According to HSE06 hybrid DFT, Hg$_{4}$S$_{7}$SeZn$_{4}$ in P3m1 (uniaxial strain ε = -1.5% along [0001]) has a calculated min. direct gap of 1.116 eV.
According to DFT (PBEsol), Al$_{3}$As$_{3}$In$_{2}$P$_{2}$ in R3m has a calculated min. direct gap of 0.825 eV.
According to DFT-LDA, Cl$_{2}$N$_{2}$TiZr in Pmm2 has a calculated min. direct gap of 0.951 eV.
According to PBE0@PBE, Ba2LaNbO6 in C2/m has a calculated min. direct gap of 5.782 eV.
According to r2SCAN meta-GGA, HgP$_{4}$ (mercury phosphide) in P2$_{1}$/c has a calculated min. direct gap of 0.894 eV.
According to SCAN, tin monoselenide (SnSe) in F$\bar{4}$3m (remark: doubtful: the gap is so narrow that the bands may be crossed or inverted) has a calculated min. direct gap of 0.703 eV. As measured, SnSe (Pnma) has a smallest direct gap of 1.3 eV.
According to HSE06@PBE, boron subphosphide (B$_{6}$P) in R$\bar{3}$m (at 1.5 GPa) (remark: doubtful: the k-points may have missed a band edge, or a crossing of bands) has a calculated min. direct gap of 3.530 eV.
At the WC level, HfTi$_{3}$O$_{8}$ (hafnium titanium oxide) in C222 shows a calculated min. direct gap of 2.287 eV.
According to rSCAN, InGaAlSb$_{3}$ (indium gallium aluminum antimonide) in P3m1 has a calculated min. direct gap of 0.225 eV.
According to DFT (PBEsol), cubic perovskite PbSnO3 in Pm-3m has a calculated min. direct gap of 2.361 eV. Measurements on PbSnO3 (Fd-3m) find a band gap of 2.8 eV (powder, UV-vis diffuse reflectance).
According to DFT (PBEsol), HfSnO$_{4}$ (hafnium tin oxide) in R$\bar{3}$m has a calculated min. direct gap of 2.802 eV.
At the HSE03 level, fluorite-type magnesium fluoride in Fm$\bar{3}$m shows a calculated min. direct gap of 8.992 eV. When MgF2 (P42/mnm) is measured, the optical gap is 11.8 eV (single crystal).
According to PBE+D3(BJ), S$_{4}$Se$_{2}$Sn$_{3}$ in P3m1 (+3.6% (0001) biaxial strain) has a calculated min. direct gap of 0.476 eV.
According to HSE06 hybrid DFT, CdSnO$_{2}$ (cadmium tin oxide) in P4mm (remark: doubtful: the step to a band edge, which was taken from another method's bands, may not hold here) has a calculated min. direct gap of 1.634 eV.
According to r2SCAN meta-GGA, Li$_{5}$OP in F$\bar{4}$3m has a calculated min. direct gap of 1.160 eV.
According to HSE06@PBE, Al$_{2}$AsSb in P$\bar{4}$m2 has a calculated min. direct gap of 1.268 eV.
According to DFT (PBE), SrHfO3 in R3m has a calculated min. direct gap of 4.081 eV. Experiment gives SrHfO3 (Pnma) a band gap of 6.1 eV (film, spectroscopic ellipsometry).
According to HSEsol, BaSc2HfO6 in P4/mmm has a calculated min. direct gap of 2.835 eV.
According to HSE06@PBE, SrCa$_{2}$F$_{6}$ (strontium calcium fluoride) in P$\bar{3}$m1 (-3.6% (0001) biaxial strain) has a calculated min. direct gap of 9.663 eV.
At the HSE06 hybrid DFT level, Mg2Zn3Se2Te3 in R3m shows a calculated min. direct gap of 1.583 eV.
According to LAK, a 2D sheet of germanium phosphide (GeP) has a calculated min. direct gap of 2.367 eV.
According to DFT-LDA, 51R-silicon carbide has a calculated min. direct gap of 3.123 eV. Measurements on SiC (3C, F-43m) find a smallest direct gap of 6.0 eV (298 K).
At the DFT (PBEsol) level, ScGaO$_{3}$ (scandium gallium oxide) in R32 (at the lattice parameters of InGaO$_{3}$) shows a calculated min. direct gap of 3.399 eV.
At the mBJ level, Ag$_{3}$O$_{3}$Sb in R3c shows a calculated min. direct gap of 2.716 eV.